Simulation summary

Ge$_{4}$Sn$_{3}$Si$_{3}$C$_{6}$ (space group Cm) by vdW-DF3-opt1 -> calculated energy band gap 0.00 eV
W$_{3}$S$_{5}$Te (space group Cm) by r2SCAN+D3(BJ) -> calculated energy band gap 1.09 eV
FrAu$_{3}$Se$_{2}$ (space group C2/m) by HSE06 hybrid DFT -> calculated energy band gap 2.87 eV
PdCrO$_{4}$ (space group I4$_{1}$md) by HISS (remark: doubtful) -> calculated energy band gap 1.68 eV
CdO (space group I4/m), (110) face, 12.8 Å thick film by HSE06 hybrid DFT -> calculated energy band gap 1.82 eV; vs expt.: bulk CdO (Fm-3m): optical gap 2.1 eV (mostly optical values, may exceed electronic gap)
AgInSn (space group F-43m) by GAM -> calculated energy band gap 0.00 eV
WB2 (space group C2/m) by DFT-LDA -> calculated energy band gap 0.00 eV; vs expt.: WB2 (P63/mmc): band gap 0 eV (metallic, no gap)
GaAlSeS (space group P-3m1), sheet, 4 layers by r2SCAN+D3(BJ) -> calculated energy band gap 1.72 eV
SrZnO$_{2}$ (space group R-3m), (11-20) face, 5.7 Å thick film by HSE06 hybrid DFT -> calculated energy band gap 3.44 eV; vs expt.: SrZnO2 (Pnma): band gap 3.95 eV (nanostructure, optical absorption edge)
Mg$_{2}$Co$_{3}$O$_{8}$ (space group C2/m) by HSE06 hybrid DFT -> calculated energy band gap 1.37 eV
CaMgCu$_{2}$P$_{2}$ (space group P-3m1), (11-20) face, 3.9 Å thick film by HSE06 hybrid DFT -> calculated energy band gap 0.97 eV
ZrCd$_{3}$ (space group Pm-3m) by optB86b-vdW -> calculated energy band gap 0.00 eV
Ta$_{2}$NbRu (space group Fm-3m), (110) face, 9.0 Å thick film by HISS+SOC -> calculated energy band gap 0.00 eV
TiRh2Si (space group I4/mmm), (100) surface, 3.9 Å film by r2SCAN meta-GGA -> calculated energy band gap 0.00 eV
In$_{2}$MnTeO$_{8}$ (space group Cmmm) by HSE06 hybrid DFT -> calculated energy band gap 2.16 eV
SrFe$_{2}$Se$_{4}$ (space group I4/m) by r2SCAN meta-GGA -> calculated energy band gap 0.00 eV
TaRh$_{2}$Al, (110)-cut slab, ~10 Å thick, outermost Al replaced by Ga by HISS -> calculated energy band gap 0.00 eV
Sc$_{4}$PtIn$_{3}$ (space group P4/mmm), (110) face, 11.4 Å thick film by DFT (PBEsol) -> calculated energy band gap 0.00 eV
A15 Ta by HSE12s -> calculated energy band gap 0.00 eV; vs expt.: Ta (Im-3m): band gap 0 eV (a metal, no gap)
LuScS2Br2 (space group Pmm2) by HISS -> calculated energy band gap 3.72 eV
MgLaCuAsP (space group Cm) by PBE0 -> calculated energy band gap 1.65 eV
Mg$_{3}$V$_{2}$O$_{8}$ (space group R-3m) by HLE17 -> calculated energy band gap 3.10 eV; vs expt.: Mg3V2O8 (Cmce): optical gap 3.85 eV (fundamental absorption boundary, optical absorption)
SrPd$_{2}$In (space group P6$_{3}$/mmc) by HISS -> calculated energy band gap 0.00 eV
TaSnSSe3 (space group Pm), sheet, 4 layers by HSEsol -> calculated energy band gap 0.00 eV
MoTe2 (space group P21/m), sheet, 2 layers by HSE06+D3(BJ) -> calculated energy band gap 0.00 eV; vs expt.: MoTe2 (P21/m): band gap 0.01 eV (film, 1 layer, Arrhenius fit of resistance near charge neutrality)
PdNiF$_{6}$ (space group R-3), (11-20) face, 7.4 Å thick film by HSE06 hybrid DFT -> calculated energy band gap 3.03 eV
BaPdIn (space group C2/m), (001) face, 11.4 Å thick film by HSE06 hybrid DFT -> calculated energy band gap 0.00 eV
Pb$_{2}$GeSe$_{3}$ (space group C2/m) by WC -> calculated energy band gap 0.00 eV
SnTe2 (space group P-3m1), (0001) surface, 11.4 Å film by HISS -> calculated energy band gap 0.00 eV
CdHgSSe (space group Pmn2$_{1}$), (100) face, 6.3 Å thick film by HISS -> calculated energy band gap 2.68 eV
K$_{2}$AlF$_{6}$, (10-10)-cut slab, ≈10-Å-thick layer, indices in the ordered crystal's lattice basis by TM -> calculated energy band gap 0.00 eV
YNi$_{2}$Zn$_{4}$, (100)-cut slab, ≈10-Å-thick layer, indices in the ordered crystal's lattice basis by HSE06 hybrid DFT -> calculated energy band gap 0.00 eV